First-principles data

MACE-MPA-0 (machine-learned potential) run on NaNbSe2 in #194, +2.4% biaxial strain in the (0001) plane finished: mean atomic volume = 21.6 Å³ per atom [experimental value: unstrained NaNbSe2 (P63/mmc): volume = 20.10 Å³/atom (diffraction)]
PET-OMat-S (machine-learned potential) run on Na2LiCo3O6 in #12 finished: mean atomic volume = 9.2 Å³ per atom
DFT (PBEsol) run on PbSbO3 in #221 finished: mean atomic volume = 14.5 Å³ per atom
PW91 run on KLaHf2O6 in #123, at 1.5 GPa finished: mean atomic volume = 14.0 Å³ per atom
DFT (PBE) run on AuCuSn2 in #44, +1.5% biaxial strain in the (100) plane finished: mean atomic volume = 21.9 Å³ per atom
DFT (PBEsol) run on V2RuFe in #123, +1.6% biaxial strain in the (100) plane finished: mean atomic volume = 12.5 Å³ per atom
DFT (PBEsol) run on ordered InP0.375As0.625 in #38 finished: mean atomic volume = 27.2 Å³ per atom
DFT (PBEsol) run on NaSr2AsCl2 in #187 finished: mean atomic volume = 28.9 Å³ per atom
GFN1-xTB (tight binding) run on ordered Sn0.375Ge0.625 in #156, at 2 GPa finished: mean atomic volume = 26.7 Å³ per atom
DFT (PBE) run on NbW3CN3 in Cm, -1.5% biaxial strain in the (001) plane finished: mean atomic volume = 10.3 Å³ per atom
GFN1-xTB (tight binding) run on GaAl2As3 in P3m1, +2% biaxial strain in the (11-20) plane finished: mean atomic volume = 23.0 Å³ per atom
MS2 run on V2AlC MAX phase in #194 finished: mean atomic volume = 11.9 Å³ per atom
rev-vdW-DF2 run on AgInTe2 in R3m finished: mean atomic volume = 27.7 Å³ per atom [experimental value: AgInTe2 (I-42d): volume = 33.02 Å³/atom (diffraction)]
DFT (PBEsol) run on MgAu3 in #194 finished: mean atomic volume = 16.9 Å³ per atom [experimental value: MgAu3 (Cmcm): volume = 16.92 Å³/atom (diffraction)]
DFT (PBEsol) run on ZrP2 in #62 finished: mean atomic volume = 16.3 Å³ per atom [experimental value: volume = 16.69 Å³/atom (diffraction)]
DFT (PBEsol) run on MoRe2O9 in #123 finished: mean atomic volume = 13.4 Å³ per atom
PET-OMat-S (machine-learned potential) run on Fe5CoB6 in #38, +1.2% biaxial strain in the (100) plane finished: mean atomic volume = 8.0 Å³ per atom
DFT (PBE) run on PbSn3Se8 in #65 finished: mean atomic volume = 30.4 Å³ per atom
PET-OMat-S (machine-learned potential) run on TaSi2C2Sn in #156 finished: mean atomic volume = 14.4 Å³ per atom
PW91 run on fluorite-type CoSi2 in Fm-3m finished: mean atomic volume = 13.0 Å³ per atom [experimental value: volume = 12.87 Å³/atom (diffraction)]
rVV10 run on GePtS2Se2 in P2/m finished: mean atomic volume = 21.4 Å³ per atom
DFT (PBE) run on ordered Mg0.875Zn0.125O in #10 finished: mean atomic volume = 9.7 Å³ per atom
DFT (LDA) run on LiF, +0.8% uniaxial strain along [001] finished: mean atomic volume = 7.5 Å³ per atom [experimental value: unstrained LiF (Fm-3m): volume = 8.17 Å³/atom (diffraction)]
rigid-ion Morse (force field) run on MgZn2O3 in #156, -3% biaxial strain in the (0001) plane finished: mean atomic volume = 11.5 Å³ per atom
DFT (r2SCAN) run on MnAs in P63/mmc, started as P63/mmc (remark: doubtful) finished: mean atomic volume = 17.4 Å³ per atom [experimental value: MnAs (Pnma): volume = 16.73 Å³/atom (diffraction)]
PET-MAD-S 1.6 (machine-learned potential) run on ordered Ba0.5Ca0.5HfO3 in #6, +2.25% uniaxial strain along [010] finished: mean atomic volume = 14.4 Å³ per atom
DFT (PBE) run on V2AgB2 in Cmcm finished: mean atomic volume = 10.9 Å³ per atom
DFT (PBEsol) run on ordered Mg0.5Zn0.5O in #31, +1% biaxial strain in the (001) plane finished: mean atomic volume = 12.4 Å³ per atom
PBE+D3(BJ) run on HfTe2 in #164 finished: mean atomic volume = 28.6 Å³ per atom
DFT (PBEsol) run on In2Al3P3As2 in R3m, +1.6% biaxial strain in the (0001) plane finished: mean atomic volume = 23.9 Å³ per atom
CHGNet 0.3.0 (machine-learned potential) run on B6P in #166 finished: mean atomic volume = 8.8 Å³ per atom
DFT (PBE) run on InGa2BP4 in P3m1 finished: mean atomic volume = 19.8 Å³ per atom